Simulation summary

monoclinic Cu4 K2 Na2 Se3 Te1 (space group Cm) was studied in HSE06 hybrid DFT, where its formation energy equals -0.78 eV/atom. orthorhombic As2 In5 P2 Sb1 (space group Imm2) was studied in DFT (PBEsol), where its bulk modulus equals 56 GPa. Within LDA+SOC, V6CuAu (space group Pm-3) (remark: doubtful) is found to have a net magnetic moment of 0.00 μB/atom. tetragonal As1 O5 Ta1 (space group P4/nmm) was studied in DFT (PBEsol) (remark: without LO-TO splitting), where its highest zone-center phonon frequency equals 985 cm-1. tetragonal Cu4 Pt1 (space group I4/m) was studied in r2SCAN meta-GGA, where its formation energy equals -0.11 eV/atom. Within r²SCAN+rVV10, trigonal Ge2 Pb1 Sn1 Te6 (space group P312) is found to have a formation energy of -0.18 eV/atom. Within r2SCAN meta-GGA, Pt7Al (space group Fm-3m) is found to have an electron-phonon coupling constant λ of 0.536 and an electrons' mean free path at 300 K of 4.450 nm. orthorhombic Bi1 Li1 Rb2 (space group Cmcm) was studied in PET-OMat-S (machine-learned potential), where its lowest optical phonon at the zone centre (negative if imaginary) equals 35.02 cm⁻¹. Within HSE06 hybrid DFT, trigonal C1 La1 N2 O2 Y1 (space group P3m1) is found to have a volume of 15.2 Å³/atom. Within DFT (PBEsol), NaTaOCl4 (space group C2) (remark: doubtful: it includes the strain energy of another functional's geometry) is found to have a formation energy of -1.89 eV/atom. orthorhombic C4 Mo1 Ta2 V1 (space group Pmm2) was studied in DFT (PBEsol), where its elastic Debye temperature equals 572.4 K. In experiments on unstrained Cu2ZnSnS4 (I-4), the volume is 20.02 Å³/atom (293 K, diffraction). Within SevenNet-l3i5 (machine-learned potential), tetragonal Cu₂ZnSnS₄ (copper zinc tin sulfide) (space group I4̄) (under uniaxial strain of +1% in the [001] direction) is found to have a volume of 20.4 Å³/atom. As measured, unstrained AgZnPO4 (P21/c) has a volume of 14.08 Å³/atom (296 K, diffraction). AgZnPO4 (space group I-4) (-1.6% biaxial strain in the (001) plane) was studied in HSE06 hybrid DFT, where its volume equals 14.3 Å³/atom. hexagonal In3 Ti4 (space group P6/mmm) was studied in DFT (PBEsol), where its lattice constant a equals 5.488 Å, its lattice constant c equals 4.975 Å, its density equals 6.857 g/cm³ and its mean distance to the nearest neighbour equals 2.658 Å. InAl3P4 (space group P3m1) was studied in r2SCAN meta-GGA, where its lowest optical phonon at the zone centre (negative if imaginary) equals 61.00 cm⁻¹, its mean lattice thermal conductivity at 300 K equals 40.55 W/(m K), its lattice thermal conductivity across the c axis at 300 K equals 51.33 W/(m K), its lattice thermal conductivity along the c axis at 300 K equals 18.98 W/(m K) and its mean lattice thermal conductivity at 300 K with a single isotope of each element equals 40.64 W/(m K). Within r2SCAN meta-GGA, rhombohedral Al2 In3 P2 Sb3 (space group R3m) is found to have a volume of 28.9 Å³/atom.